crystal  symmetry  system  method  remark  result  lab value
HfZrSi2O8  I-4m2  -2.4% uniaxial strain along [100]  HSE06@PBE  -  theoretical minimum vertical band gap 7.528 eV  -
TiMg<sub>2</sub>GeO<sub>6</sub>  R3  -  RPBE  doubtful: it includes the strain energy of another functional's geometry  ΔH<sub>f</sub> -2.31 eV atom⁻¹  -
Ag3In  P-3m1  +2.4% biaxial strain in the (0001) plane  PBEsol  -  lowest optical phonon frequency at Γ (imaginary shown as negative) 51.97 cm-1  -
NiPtTi<sub>2</sub>Si<sub>4</sub>  Pm  -  PET-OMat-S (machine-learned potential)  -  lowest optical phonon frequency at Γ (imaginary shown as negative) 88.52 cm-1  -
SnPbLa<sub>2</sub>O<sub>6</sub>  R-3  -  r2SCAN+rVV10  -  hole effective mass m<sub>h</sub>* harmonically averaged over directions 1.674 m_e  -
CuSiN2  I-42d  at a pressure of 2.5 GPa  PBE  -  theoretical electronic band gap 0.00 eV  -
In2O3  Pnma  -  SevenNet-0 (machine-learned potential)  -  atomic volume 12.9 Å3/atom  In2O3 (R-3c): volume 12.61 Å³/atom (diffraction)
ordered Ba<sub>0.5</sub>Ca<sub>0.5</sub>TiO<sub>3</sub>  Pm  -  PBE  doubtful: it includes the strain energy of another functional's geometry  ΔH<sub>f</sub> -3.08 eV atom⁻¹  -
ordered Na<sub>0.5</sub>Li<sub>0.5</sub>S  P6<sub>3</sub>/mmc  under biaxial strain of +2.25% in the (0001) plane  SevenNet-l3i5+D3(BJ) (machine-learned potential)  -  atomic volume 18.9 Å3/atom  -
ordered Al<sub>0.5</sub>In<sub>0.25</sub>Ga<sub>0.25</sub>Te<sub>0.25</sub>Se<sub>0.75</sub>  -  two-dimensional crystal, -1% in-plane biaxial strain  PBE0@PBE  -  theoretical minimum vertical band gap 3.229 eV  -
TiMnO<sub>3</sub>  Imma  -  rigid-ion Morse (force field)  not the ground state  atomic volume 10.7 Å3/atom  TiMnO3 (R-3): volume 10.89 Å³/atom (diffraction)
In<sub>8</sub>N<sub>5</sub>P<sub>3</sub>  P3m1  -  LDA  doubtful: it includes the strain energy of another functional's geometry  ΔH<sub>f</sub> -0.02 eV atom⁻¹  -